Calculated properties

According to HSE, As1 Bi1 Rb2 Sn2 (P3m1) has a formation energy of -0.3 eV per atom.
According to PET-OMat-S (machine-learned potential), Ag3In2Sn2 (I4mm) (-1% biaxial strain in the (001) plane) has an average volume per atom of 23 Å³ per atom.
At the r²SCAN+rVV10 level, S6 Ti1 Zr2 (P-31m) shows a hole eff. mass (directional harmonic avg.) of 0.691 m_0, a Voigt–Reuss–Hill shear modulus of 26.80 GPa, an isotropic Young's modulus in the Voigt–Reuss–Hill (VRH) scheme of 65.59 GPa, an elastic stiffness c11 of 146.6 GPa and an elastic stiffness c12 of 30.93 GPa.
At the SevenNet-l3i5 (machine-learned potential) level, Be4 Bi3 Na1 (R-3m) (remark: doubtful: it relaxed to a cell whose proportions differ from the given one's by over 8%) shows a minimum optical phonon frequency ω_min at the Γ point (imaginary modes negative) of 18.73 cm⁻¹.
According to PBEsol+DMFT, Fe1 I1 S2 (C2/m) (biaxial ε_∥ = +4.5%, (001) plane) has a theoretical band gap of 0.0 eV.
At the HSE06+D3 level, C16H28N2O2Hg (C2) shows an average distance from the Hg site to its 4 nearest neighbors of 2.257 Å.
At the GGA-PBEsol level, Au1 Co2 Sn1 (P4/mmm) shows a B_0 of 186 GPa.
At the rSCAN level, GaAl3N3As (P3m1) shows a mean density of states in a window of roughly ±0.2 eV centred on E_F of 0.070 states/eV per atom.
According to TM, A-type yttrium(III) oxide (uniaxial ε_[1-100] = -3.6%, ε_⊥ = 0) has a hole eff. mass (directional harmonic avg.) of 0.886 m_0.
According to PET-MAD-S 1.6 (machine-learned potential), Cu2HgGeSe3Te (Cm) (+1.2% uniaxial strain along [010]) has an average volume per atom of 25 Å³ per atom.
At the r²SCAN level, Co1 Rh5 Sn4 Y4 (Pm) (remark: doubtful: it includes the strain energy of another functional's geometry) shows a formation energy of -0.8 eV per atom.
According to r²SCAN, barium hexafluorozirconate (Fm-3m) has a threshold energy for strong absorption (10 per micrometer) of 8.085 eV, a reflectance at 589 nm of 2.584 %, a 589 nm refractive index of 1.383, an optical extinction coefficient at a wavelength of 589 nm of 0.000, a 193 nm refractive index of 1.525 and an optical extinction coefficient at a wavelength of 193 nm of 0.000.
According to r²SCAN, O6 Sr1 Te1 Zr1 (P312) (at a pressure of 9 GPa) has an average volume per atom of 14 Å³ per atom.
According to LDA, SnTe3 (P4/nmm) (started as P21/m) has an average volume per atom of 31 Å³ per atom.
At the r²SCAN level, orthorhombic perovskite cadmium metastannate shows a formation energy of -1.7 eV per atom.
At the TM level, Ge2 Hg1 S2 Te1 (P-3m1) (at a pressure of 1.5 GPa) shows a theoretical band gap of 0.0 eV.
According to LDA, Br4 Hg1 In1 (P-1) (remark: doubtful: it includes the strain energy of another functional's geometry) has a formation energy of -0.9 eV per atom.
According to PET-OMat-S (machine-learned potential), PuRuB4 (Cmmm) (+1% uniaxial strain along [010]) (remark: not the ground state) has an average volume per atom of 10 Å³ per atom.
At the r²SCAN level, Mg3 O6 Sc2 (R3m) shows an average volume per atom of 12 Å³ per atom.
According to GGA-PBEsol, zinc metasilicate (R32) has a Voigt–Reuss–Hill shear modulus of 87.34 GPa, an isotropic Young's modulus in the Voigt–Reuss–Hill (VRH) scheme of 232.7 GPa, an elastic stiffness c11 of 367.1 GPa, an elastic stiffness c12 of 219.3 GPa and an elastic stiffness c13 of 119.2 GPa.
According to GGA-PBEsol, Ba1 I6 K2 Sn1 (R3) (at a pressure of 2 GPa) has a theoretical smallest direct gap of 2.853 eV.
At the r²SCAN+D3(BJ) level, tellurite (tellurium dioxide) (uniaxially strained by +1.6% along [001]) shows an electron effective mass m* of 0.55 m_0.
At the r²SCAN level, Co1 Ru2 Si1 (F-43m) (lattice fixed to that of Fe2CoSi) shows a mean density of states in a window of roughly ±0.2 eV centred on E_F of 0.806 states/eV per atom, a ⟨v_F⟩ of 3.236 10⁵ m/s, a spin polarization ratio near the Fermi energy of 24.73 %, a Voigt–Reuss–Hill shear modulus of 71.49 GPa, an isotropic Young's modulus in the Voigt–Reuss–Hill (VRH) scheme of 204.2 GPa and an elastic stiffness c11 of 492.2 GPa.
Experiment gives Pd1 Ti1 (Pm-3m) a volume of 16.08 Å³/atom (diffraction). At the EAM (force field) level, Pd1 Ti1 (P4/nmm) shows an average volume per atom of 17 Å³ per atom.
At the MS-PBEl level, Al2 Ni1 Ti1 (P4/mmm) shows a mean density of states in a window of roughly ±0.2 eV centred on E_F of 0.467 states/eV per atom and a ⟨v_F⟩ of 4.334 10⁵ m/s.
According to rev-vdW-DF2, AuS2Cl (C2221) (+0.5% uniaxial strain along [100]) has an average volume per atom of 25 Å³ per atom.
At the r²SCAN level, CaCuSbTe3 (P21/m) shows a theoretical band gap of 0.7 eV.
At the HSE level, Co2 Sn1 Ti1 (P4/mmm) (biaxial ε_∥ = -1%, (001) plane) (remark: doubtful) shows a theoretical band gap of 0.0 eV.
Experiment gives FeAl (Pm-3m) an ordered moment of 0 μB (for Fe). At the r²SCAN+SOC level, iron monoaluminide (Pm-3m) shows a mean density of states in a window of roughly ±0.2 eV centred on E_F of 1.058 states/eV per atom, a highest spin magnetic moment among all atomic sites of 0.885 Bohr magnetons and a magnitude of the largest atomic orbital magnetic moment of 0.046 Bohr magnetons.
At the HSE06+D3 level, C28H32ZnO9 (C2) shows an average volume per atom of 9 Å³ per atom.
At the HSE level, Cd1 Hg1 Mg1 Pb1 Se4 (I-4) (at a pressure of 1.5 GPa) shows a volumetric change of -3.090 %.
According to r²SCAN, Cu4 P3 Se4 (P-1) (remark: doubtful) has a hole eff. mass (directional harmonic avg.) of 1.012 m_0.